Calculated properties

formula & symmetry & case & measured & theory & remark & result \\
\hline
iron diantimonide & - & film, in (001) orientation,, about 8 Å thick, with Co for the outermost Fe & - & PBE & - & electronic DOS in a window of about ±0.2 eV centered on the Fermi energy 0.948 states/eV per atom; spin polarization near the Fermi level -31.87 %; maximum site-projected spin moment 1.414 μ_B \\
NbWCN & Pmm2 & neutral W vacancy, 32-atom cell & - & PW91 & - & electronic DOS in a window of about ±0.4 eV centered on the Fermi energy 0.284 states/eV per atom \\
MgSn3O4 & Pmm2 & ultrathin sheet, 1 layer & - & revTPSS & - & calculated E_gap 2.82 eV \\
CaCu5-type YNi5 & - & substitutional Fe on the Ni site (6-fold site), 10% Fe & - & r²SCAN & - & electronic DOS in a window of about ±0.4 eV centered on the Fermi energy 0.871 states/eV per atom; spin polarization near the Fermi level -56.19 %; net spin magnetisation per cell 6.501 μ_B; maximum site-projected spin moment 2.936 μ_B \\
Ta5Nb(100) & P2/m & 11.4 Å film & - & PBEsol & - & electronic DOS in a window of about ±0.2 eV centered on the Fermi energy 1.110 states/eV per atom \\
Mg2Cd2ZnCuO6 & Cm & - & - & MACE-MPA-0 (machine-learned potential) & - & B0 103 GPa \\
NbMoGe2Si2 & Pm & - & - & AM05 & - & electronic DOS in a window of about ±0.4 eV centered on the Fermi energy 0.338 states/eV per atom \\
MgCd3ZnTe5 & Cm & - & - & PBEsol & - & lattice parameter a 14.98 Å; unit-cell parameter b 4.518 Å; unit cell dimension c 11.09 Å \\
molybdenite (molybdenum disulphide) & P63/mmc & neutral Mo vacancy, 24-atom cell & - & rev-vdW-DF2 & doubtful: the moment doesn't fit the electron count, so bands are partly filled on this k-mesh & net spin magnetisation per cell 1.872 μ_B; maximum site-projected spin moment 0.237 μ_B \\
FeCo6(11-20) & R-3m & 3.7 Å film & - & MACE-MPA-0 (machine-learned potential) & - & surface energy σ 2.51 J/m^2 \\
ordered Ni2Ge0.25Si0.75 & Pm & - & - & r²SCAN & - & electronic DOS in a window of about ±0.4 eV centered on the Fermi energy 0.413 states/eV per atom \\
β-zirconium monosilicide(010) & Cmcm & 4.9 Å film & bulk ZrSi (B27, Pnma): band gap = 0 eV (metallic, no gap) & PBE & - & calculated E_gap 0.00 eV \\
ScLaBiAlO6 & R3 & - & - & LDA & - & V/N 11.7 Å^3/atom \\
ZrSn3Se7S & Cm & - & - & r²SCAN+D3(BJ) & - & mean interatomic distance between selenium and its 3 nearest neighbouring atoms 2.712 Å; mean interatomic distance between sulfur and its 3 nearest neighbouring atoms 2.606 Å \\
Na2Zn2SiSe & P4mm & - & - & PBEsol & - & calculated E_gap 0.23 eV \\
KCaCO3F(11-20) & P-6m2 & 7.7 Å film & - & r²SCAN+D3(BJ)-ATM & - & surface energy σ 0.63 J/m^2 \\
scheelite-type NaO4I & I41/a & - & - & PBE0@PBE & - & calculated E_gap 4.87 eV \\
CdHgBe2S4(11-20) & P3m1 & 9.3 Å film & - & PBE+D3(BJ) & - & VBM depth below vacuum 5.60 eV \\
Mg4HfZrO8 & C2/m & neutral Hf-on-Mg antisite defect (6-fold site), 28-atom cell & - & r²SCAN & doubtful: the moment doesn't fit the electron count, so bands are partly filled on this k-mesh & net spin magnetisation per cell 1.5 μ_B; maximum site-projected spin moment 0.370 μ_B \\
AgCuS2 & P21/c & - & - & PBE & - & shortest interatomic distance d_min 2.267 Å \\
magnesium silicon arsenide & Pna21 & - & MgSiAs2 (I-42d): band gap = 1.83 eV & PBE & - & calculated E_gap 1.38 eV \\
ZnCdO2 & P-4m2 & - & - & PBE0 & - & calculated E_gap 2.11 eV \\
Ti4C3N(11-20) & R-3m & 6.0 Å film & - & PBEsol & - & surface energy σ 3.71 J/m^2 \\
Hg2AsI(11-20) & R3m & 6.7 Å film & - & LDA & - & electron affinity χ 4.22 eV \\
WSSe & Cm & sheet, 2 layers & - & PET-OMat-S+D3(BJ) (machine-learned potential) & - & cleavage energy Ecl 0.55 J/m^2 \\
Ti2SiGeN4O2 & P1 & - & - & revPBE & doubtful: it includes the strain energy of another functional's geometry & E_form -1.24 eV atom⁻¹ \\
W2RuIrO8 & Cmm2 & neutral Ir-on-W antisite (site 2 of 2), 24-atom cell & - & PBE & doubtful: the average over energy may be far from the value at the Fermi level itself, and can even change the other way & electronic DOS in a window of about ±0.4 eV centered on the Fermi energy 0.300 states/eV per atom \\
SrPbTi2O6 & Pmm2 & neutral Ti vacancy, 30-atom cell & Pb0.5Sr0.5TiO3 (alloy): optical gap = 3.55 eV (film) & HSE06 & doubtful: the moment doesn't fit the electron count, so bands are partly filled on this k-mesh & calculated max. energy gap near EF 1.857 eV; calculated energy of the lowest unoccupied state relative to the highest occupied state 0.000 eV; net spin magnetisation per cell 1 μ_B; maximum site-projected spin moment 0.520 μ_B \\
Ti3Cr2N5(100) & C2/m & 16.7 Å film & - & PBEsol & - & average nearest-neighbor distance 1.979 Å; film thickness t from the outermost nuclear positions 15.67 Å; shortest interatomic distance d_min 1.768 Å \\
hafnium disulphide & - & neutral S-on-Hf antisite defect in a sheet, 36-atom cell, Hf-rich & - & PBEsol & - & E_form 6.51 eV \\
InGaAl4N6 & Cm & neutral interstitial Ga, 24-atom cell & - & PBEsol & - & net spin magnetisation per cell 1 μ_B; maximum site-projected spin moment 0.133 μ_B \\
tetratin triphosphide(10-11) & R-3m & 10.4 Å film & - & PET-OMat-S (machine-learned potential) & - & surface energy σ 0.48 J/m^2 \\